Calculated properties

Task: estimate the PET-MAD-S 1.6 (machine-learned potential) result for Zn$_2$SSe [P$\bar{4}$m2].
Answer: volume 21 Å³ per atom

Task: estimate the DFT (LDA) result for CdHgS$_2$ [P6$_3$mc].
Answer: volume 25 Å³ per atom

Task: estimate the PET-OMAD-S (machine-learned potential) result for Mo$_3$RuN$_4$ [P6$_3$mc] (under an applied pressure of 5 GPa).
Answer: volume 10 Å³ per atom

Task: estimate the revPBE+D3(BJ) result for InLi [Pm$\bar{3}$m].
Answer: volume 18 Å³ per atom
In the lab, InLi (Fd-3m) shows a volume of 19.53 Å³/atom (diffraction).